DFT results

## fcc Cu
r2SCAN results
volume: 12 Å³/atom
lab value: volume = 11.81 Å³/atom (diffraction)

## tetragonal FeCoPd (I4mm, #107)
EAM (force field) results
volume: 13 Å³/atom

## tetragonal Li<sub>2</sub>Zn (I4/mmm, #139)
PET-OMAD-S (machine-learned potential) results
volume: 16 Å³/atom

## GaP (R-3m)
r2SCAN results
volume: 21 Å³/atom
lab value: GaP (F-43m): volume = 20.24 Å³/atom (diffraction)

## orthorhombic Cu<sub>6</sub>InBi (Pmm2, #25)
PET-OMat-S (machine-learned potential) results
volume: 15 Å³/atom

## tetragonal Ta<sub>3</sub>Mo<sub>3</sub>N<sub>4</sub> (P4mm, #99)
PBEsol results
volume: 11 Å³/atom

## monoclinic ordered Mg<sub>0.125</sub>Zn<sub>0.875</sub>S (Pm, #6)
SevenNet-l3i5 (machine-learned potential) results
volume: 21 Å³/atom

## HfNb2CrC4 (R3m)
PET-OMat-S (machine-learned potential) results
volume: 11 Å³/atom

## tetragonal V<sub>2</sub>MnFe (P4/mmm, #123)
PBEsol results
volume: 11 Å³/atom

## trigonal Na<sub>2</sub>CoGaO<sub>4</sub> (P-3m1, #164)
MACE-MPA-0 (machine-learned potential) results
volume: 11 Å³/atom

## monoclinic B<sub>2</sub>PAs (Pm, #6)
CHGNet 0.3.0 (machine-learned potential) results
volume: 13 Å³/atom

## L12 Ag<sub>3</sub>In
optB88-vdW results
volume: 19 Å³/atom
lab value: volume = 17.79 Å³/atom (diffraction)